compound  symmetry  case  functional  remark  top zone-centre optical mode [cm⁻¹]  experiment
BeZn3Se4  Pm  -  DFT-PBEsol  without LO-TO splitting  479  -
CsRbSc2O4  P-6m2, no. 187  -  DFT-r2SCAN  without LO-TO splitting  584  -
WNi3In2  P4/mmm, no. 123  in the WNi3Mg2 lattice  DFT-PBEsol  without LO-TO splitting  255  -
Sc3CoAl3Ge2  P-62m, no. 189  +1% (10-10) biaxial strain  DFT-PBEsol  without LO-TO splitting  385  -
KNaHfF6  P312, no. 149  -  DFT-HSE06  without LO-TO splitting  582  -
HSF  P212121  -  HSE06+D3  without LO-TO splitting  2718  -
CdPtNiPb  F-43m, no. 216  -  DFT (LDA)  without LO-TO splitting  146  -
La3GaO6  Cmc21  at 12 GPa  DFT-r2SCAN  without LO-TO splitting  684  -
AgSO4  P-1, no. 2  -  MACE-MPA-0 (machine-learned potential)  without LO-TO splitting  964  AgSO4 (beta, monoclinic CuSO4-related, P21/c): highest zone-centre phonon = 1184 cm⁻¹ (powder, Raman spectroscopy)
Nb2RhSi2  P4/mbm  -  PET-OMat-S (machine-learned potential)  without LO-TO splitting  461  -
Au2Tl2I3Br5  P1, no. 1  -  r2SCAN+rVV10  without LO-TO splitting  239  -
LuTiN2  R-3m, no. 166  -  DFT-HSE06  without LO-TO splitting  620  -